Experimentally, unstrained Cd4HgS5 (phase not stated) has a density of 5.492 g/cm³ (orthorhombic, calculated from X-ray cell).
Q: What does PBEsol give for Cd4HgS5 (Imm2) (+2% biaxial strain in the (001) plane)?
A: The lattice constant a is 4.212 Å, the lattice constant b is 21.04 Å, the lattice constant c is 5.652 Å, the density is 5.375 g/cm³, the mean distance to the nearest neighbour is 2.532 Å and the shortest distance from S to its first shell of neighbours is 2.529 Å.

Task: estimate the PBEsol result for Mn2CoNi (Pmmm) (at 8 gigapascals).
Answer: theoretical band gap 0.00 eV

Task: estimate the PBE result for CaMn2PAs (P3m1) (at 8 gigapascals).
Answer: lattice constant a 3.918 Å, lattice constant c 6.599 Å, density 4.841 g/cm³, mean distance to the nearest neighbour 2.417 Å, longest distance from P to its first shell of neighbours 2.371 Å and change in volume -11.31 %

In experiments on Ge0.875Sn0.125 (alloy, diamond cubic, biaxially strained, Fd-3m), the highest zone-centre phonon is 291.1 cm⁻¹ (film, 300 K, Raman spectroscopy).
Q: What does PBE give for Ge7Sn (P3m1) (-3% biaxial strain in the (0001) plane) (remark: without LO-TO splitting)?
A: The highest zone-center phonon frequency is 282 cm-1.

Task: estimate the vdW-DF2 result for CuBeN (P2_1/c).
Answer: mean electron effective mass 0.54 m_e

Q: What does r2SCAN+D3(BJ) give for ordered BeI1.25Br0.75 (P1) (-0.5% (001) biaxial strain)?
A: The mean electron effective mass is 0.87 m_e.

Q: What does PBEsol give for Cs4SnPb3Br12 (Im-3m)?
A: The formation energy is -1.39 eV/atom.

Task: estimate the PBE0 result for TiSi2GeO8 (P-1).
Answer: theoretical smallest direct gap 4.266 eV